First-principles data

MgMnSe2 (Cm) by HSE06 (remark: not the ground state) -> theoretical band gap 2.4 eV
Ti3N4 (R-3m) by PBEsol -> theoretical band gap 0.0 eV [expt.: Ti3N4 (phase not stated): optical gap 0.93 eV]
wolframite-type ScNbO4 by LAK -> theoretical band gap 4.1 eV [expt.: band gap 4.8 eV (monoclinic wolframite-type, powder, UV-vis diffuse reflectance)]
CrPdNi4 (F-43m), same cell size and shape as WPdNi4 by HSE06 -> theoretical band gap 0.0 eV